Simulation summary

Calculations on D022 VNi₃ with HSEsol yield a total magnetic moment per atom of 0.10 Bohr magnetons per atom. With r2SCANh, we obtain for half-Heusler TiNiSn a T_Debye of 425 K. In the lab, it shows a Debye temperature of 417 K (calorimetric, low-temperature specific heat). Calculations on β-NaBH₄ (space group P4₂/nmc) with rev-vdW-DF2 yield a volume per atom of 9.0 Å^3/atom. Calculations on lutetium cobalt carbide (LuCoC₂) (space group Amm2) with OFR2 yield a total magnetic moment per atom of 0.00 Bohr magnetons per atom. With revTPSS, we obtain for hcp Tb (space group P63/mmc) (remark: 4f moments left out) a total magnetic moment per atom of 0.00 Bohr magnetons per atom. In experiments on Tb (P63/mmc), the saturation moment per atom is 9.34 μB (magnetization). With HSEsol, we obtain for half-Heusler HfNiSn an elastic modulus C33 of 283 GPa, an elastic modulus C44 of 87.3 GPa and an elastic modulus C66 of 87.3 GPa. Calculations on zabuyelite (Li₂CO₃) (space group C2/c) with rev-vdW-DF2 yield a volume per atom of 9.8 Å^3/atom. As measured, it has a volume of 9.73 Å³/atom (diffraction). Calculations on CrC₆O₆ (space group Pnma) with revPBE (remark: it relaxed far from the starting structure) yield a volume per atom of 26.2 Å^3/atom. Experiment gives it a volume of 15.90 Å³/atom (diffraction).